Calculated properties

| Compound | Space group | System | Method | Remark | Volume per atom [Å^3/atom] | experiment |
|---|---|---|---|---|---|---|
| Al2GaInN4 | #160 | - | PBEsol | - | 11.9 | - |
| Ir3Nd2Pt | #166 | - | LDA+U | - | 18.0 | - |
| BCa2Co2Si | #71 | under biaxial strain of -1% in the (100) plane | PBEsol | - | 17.2 | - |
| V2Al | Cmcm | +2% biaxial strain in the (010) plane | r2SCAN+D3(BJ)-ATM | - | 13.9 | - |
| CrB-type YGe | Cmcm | -1.6% biaxial strain in the (001) plane | HSEsol | - | 21.5 | - |
| Be2Zn3Se4Te | R3m | - | r²SCAN | - | 21.6 | - |
| Cr2Zn | #139 | - | HSE06 | not the ground state; doubtful | 12.2 | - |
| In2GaAsP2 | Imm2 | - | r²SCAN | - | 24.7 | - |
| Be4SeTe3 | P-4m2 | - | r²SCAN | - | 21.3 | - |
| AlN | #160 | - | r²SCAN | - | 10.4 | AlN (P63mc): volume 10.43 Å³/atom (diffraction) |
| GeZr | #225 | - | MACE-MPA-0 (machine-learned potential) | - | 20.4 | - |
| YBiO2I2 | P4mm | +1% biaxial strain in the (001) plane | HSE06+D3(BJ) | - | 23.0 | - |